Formula; Space group; Case; Method; Remark; Formation enthalpy [eV atom⁻¹]; lab value
HfNiSi2; Cmcm; -; DFT-r2SCAN; -; -0.67; -
TiTa2SnS8; P2/m; -; HSE06+D3(BJ); -; -1.11; -
ordered LaAl0.75In0.25; C2/m; -; DFT-r2SCAN; -; -0.51; -
InC4O2F2; P-1; -; SOGGA; doubtful: it includes the strain energy of another functional's geometry; -0.77; -
UCo2Ni2Sn; Imm2; -; DFT-PBEsol; -; -0.18; -
WMnFeGa; P-43m; -; AM05; -; -0.15; -
Cr7Te8; C2/m; -; DFT-r2SCAN; doubtful: it includes the strain energy of another functional's geometry; -0.38; -
Na8Ba2Bi3Sb; Pm; -; PET-MAD-S 1.6 (machine-learned potential); -; -0.73; -
Sr2FeWO6; Fm-3m; in the ferromagnetic phase; DFT-PBEsol; -; -2.43; -
BaVS2H; P4/mmm; -; N12; doubtful: it includes the strain energy of another functional's geometry; -0.91; -
PbBi2O6; P-31m; -; WC; -; -0.86; -
Ce2O2Cl5; Cmmm; -; DFT-HSE06; doubtful: it includes the strain energy of another functional's geometry; -2.25; -
Gd2NBi; P4/nmm; -; DFT-HSE06; doubtful: it includes the strain energy of another functional's geometry; -1.33; -
Ca2SrAl2As4; C2/m; -; DFT-PBEsol; -; -0.86; -
CuAsS; Pbcn; -; DFT-PBEsol; -; -0.19; CuAsS (Pnma): formation enthalpy = -64.3 kJ/mol, or -0.222 eV per atom (at 298 K, by electromotive force measurements)
CsLaCdSe3; Cmcm; -; DFT-PBEsol; -; -1.40; -
CaPdRuGe2; I-4m2; -; MACE-MPA-0 (machine-learned potential); -; -0.62; -
WRh3; P6_3/mmc; -; DFT-HSE06; doubtful: it includes the strain energy of another functional's geometry; -0.35; -
1T-TaSe2; -; -; PET-OMAD-S (machine-learned potential); doubtful: it includes the strain energy of another functional's geometry; -0.81; -
Ba2TiNbO6; P4/mmm; -; N12; -; -2.97; -
Ta8AlP3; P422; -; DFT-PBEsol; -; -0.58; -
LuAgO2; P6_3/mmc; -; WC; -; -2.27; -
TaTiPt2; P4/mmm; -; TM; -; -0.60; -
BaAl2NbO6; I-42m; -; DFT-PBEsol; -; -2.62; -
Li2RuO3; C2/m; C2 ordering, 50% unlike pairs; MACE-MPA-0 (machine-learned potential); doubtful: it relaxed to a cell whose proportions differ from the given one's by over 8%; -1.64; -
ordered Mg0.2Zn0.4Hg0.4Te; Cm; -; DFT-r2SCAN; -; -0.50; -
ordered La4ScSbSe0.5S1.5; C2/m; -; DFT-HSE06; -; -1.27; -
Ba2SrIrS6; Fm-3m; -; DFT-r2SCAN; -; -1.29; -
Zr2WSi2; P4/mbm; -; rev-vdW-DF2; -; -0.75; -
Sc2NbVO8; I-4m2; -; RPA@r2SCAN; -; -3.04; -
Co3Cu3Sn2; Pm; -; MACE-MPA-0 (machine-learned potential); doubtful: it relaxed to a cell whose proportions differ from the given one's by over 8%; 0.06; -
Sn2GeTe3; Immm; -; SOGGA; -; -0.22; -